Q: What does DFT-r2SCAN give for wurtzite-derived CdGeN2?
A: The magnetic moment is 0.00 Bohr magnetons per atom.

Task: estimate the DD-r2SCANH result for P2H (C2/m).
Answer: calculated band-gap energy 2.59 eV

Task: estimate the DFT-r2SCAN result for a (310) slab of C12A7 electride (Ca6Al7O16).
Answer: surface energy 1.14 J m⁻²

Task: estimate the DFT-r2SCAN result for ScZr2Si2 (P4/mbm, tetragonal) (remark: the magnetic order is undecided).
Answer: largest atomic magnetic moment 0.18 Bohr magnetons, spontaneous magnetization 0.10 T and spin polarization ratio at the Fermi energy (absolute value) 13 %

Task: estimate the PBEsol, on the structure from PBE0, of the electrons alone, at long wavelengths result for CaNb2O4 (Pbcm, orthorhombic).
Answer: PBEsol refractive index 2.876 and PBEsol-calculated refractive-index anisotropy Δn 1.106

Task: estimate the Boltzmann equation in the hybrid HSE06 result for beta-CrPO4 (Cmcm) (remark: without scattering by spins).
Answer: ratio of largest to smallest principal lattice thermal conductivity at 300 K from the phonon Boltzmann equation at the HSE06 level 1.34, lowest directional lattice thermal conductivity at 300 K from the Boltzmann transport equation with HSE06 27.22 W m-1 K-1 and HSE06-BTE ⟨κl⟩ at 300 K 30.75 W m-1 K-1

Task: estimate the HSE06+D3 result for chalcopyrite BeSiAs2 (I-42d).
Answer: E_form -0.28 eV/atom

Q: What does DFT-r2SCAN give for MgPo (F-43m, cubic)?
A: The energy of the next band above the CBM at the same k-point, relative to the CBM is 3.93 eV, the smallest separation ΔE_min to the next band for near-edge hole states is 0.00 eV, the smallest principal effective mass of holes is 0.85 m0, the mh* along the heaviest direction is 0.85 m0, the energy separation between the VBM and the opposite-spin valence band edge is 0.00 eV and the splitting between the top two valence bands at the VBM is 0.00 eV.

Q: What does r2SCAN with independent particles and HSE06's gap, at long wavelengths give for InS (P3m1, trigonal)?
A: The IPA birefringence Δn(0) in the static limit is 0.096 and the independent-particle refractive index in the long-wavelength limit is 2.61.

Task: estimate the r2SCAN+rVV10 result for Cu3HgI3 (C2/m, monoclinic).
Answer: modulus of rigidity 7 GPa and Young's modulus (Y) 17 GPa

Q: What does DFT-r2SCAN give for CrIrO4 (I41md, tetragonal)?
A: The calculated density is 8.41 g/cm3, the E_hull (compound itself excluded from the hull) is 5 meV per atom, the crystal binding energy relative to isolated atoms is 5.24 eV/atom and the D(EF) is 0.32 per eV per atom.

Task: estimate the DFT-r2SCAN result for La2Mg2Al15 (R-3m).
Answer: calculated density 3.39 g/cm3, E_hull (compound itself excluded from the hull) 4 meV per atom, crystal binding energy relative to isolated atoms 3.64 eV/atom and D(EF) 0.47 per eV per atom

Task: estimate the DFT-r2SCAN result for half-Heusler MgPtSb (F-43m).
Answer: E_form -0.79 eV/atom

Q: What does DFT-r2SCAN give for Ba2Ga3Sn (Fmmm, orthorhombic)?
A: The E_form is -0.65 eV/atom.

Task: estimate the r2SCANh result for chalcopyrite BeSnAs2 (I-42d, tetragonal).
Answer: calculated band-gap energy 1.45 eV

Q: What does DFT-r2SCAN give for ZrNb2C2 (R-3m, rhombohedral) (spin-orbit: if heavy)?
A: The 300 K resistivity of 8-nm-wide square nanowires from r2SCAN, corrected for spin-orbit interaction where applicable is 42.0 uOhm cm.

Task: estimate the r2SCAN with independent particles and HSE06's gap, where absorption reaches 1 per μm result for Sc2O2S (P63/mmc, hexagonal) (remark: by direct transitions alone, 0.63 eV above the indirect gap).
Answer: photon energy at which the absorption coefficient reaches 1 μm⁻¹ 3.81 eV

Task: estimate the r2SCAN with the coupling to phonons result for YMg4Pd (Pmma, orthorhombic).
Answer: Sommerfeld coefficient γ (r2SCAN, SOC-corrected where applicable) 9.43 mJ/(mol K²)

Task: estimate the DFT-r2SCAN result for Y3Au7Ga4 (C2/m, monoclinic).
Answer: modulus of rigidity 31 GPa and Young's modulus (Y) 85 GPa

Task: estimate the DFT-r2SCAN result for Ra2BaO3 (P-3m1).
Answer: modulus of rigidity 34 GPa and Young's modulus (Y) 87 GPa

Q: What does phonons alone in r2SCAN, at 300 K give for Zr4InGe7 (I-4m2)?
A: The electron λ_mfp (300 K, r2SCAN, any SOC correction applied) is 11.3 nm and the intrinsic (phonon-limited) resistivity ρ at 300 K is 33.45 uOhm cm.

As measured, Na2Er2B2TeO10 (P21/c) has a volume of 11.94 Å³/atom (293 K, diffraction).
Task: estimate the DFT-r2SCAN result for Na2Er2B2TeO10 (P21/c, monoclinic).
Answer: cell volume per atom 11.8 Å³ per atom

Task: estimate the r2SCAN+rVV10 result for LaAs2 (P21/c, monoclinic).
Answer: magnetic moment 0.00 Bohr magnetons per atom

Q: What does r2SCAN+rVV10 give for Cd2Si2AsP3 (C2)?
A: The calculated density is 4.30 g/cm3, the E_hull (compound itself excluded from the hull) is 3 meV per atom and the crystal binding energy relative to isolated atoms is 3.50 eV/atom.

Task: estimate the DFT-HSE06 result for ZnP (Pbca).
Answer: calculated min. direct gap 1.82 eV

Task: estimate the DFT-r2SCAN result for Ta2GaC MAX phase (P63/mmc).
Answer: magnetic moment 0.00 Bohr magnetons per atom

Task: estimate the r2SCAN+rVV10 result for CsBeSbSe3 (P21/c, monoclinic).
Answer: E_form -0.85 eV/atom

Q: What does r2SCAN+rVV10 give for Y4N3 (R-3m)?
A: The modulus of rigidity is 65 GPa and the Young's modulus (Y) is 164 GPa.

Task: estimate the r2SCAN+U result for LiBaCu4V3O13 (P21/m, monoclinic) (remark: with a line 88% as strong at 642 cm⁻¹).
Answer: frequency of the most intense IR-active mode 812 cm-1

Q: What does r2SCAN+U give for Ni5VO4(BO3)2 (Pmc21)?
A: The modulus of rigidity is 81 GPa and the Young's modulus (Y) is 212 GPa.

Task: estimate the r2SCAN+U result for Ca2GeV2O8 (C2/m).
Answer: calculated band-gap energy 1.28 eV

Q: What does a photodiode's simulation (drift-diffusion, with HSE06's gap and AMSET on r2SCAN's bands) give for AuScO2 (R-3m, rhombohedral)?
A: The PD bandwidth is 6.60 GHz, the bandwidth-efficiency product (BEP) is 6.60 GHz, the J_sat is 423.0 A/cm² and the QE (λ = 355 nm) is 100 %.